{"formula": "LaPd2Al2", "sg": "P4/nmm", "xc": "r²SCAN", "atomic volume [Å3/atom]": 20}
{"formula": "PbSb2O6-type strontium metaantimonate", "experiment": "volume = 14.35 Å³/atom (294 K, diffraction)", "xc": "r2SCANh", "atomic volume [Å3/atom]": 14}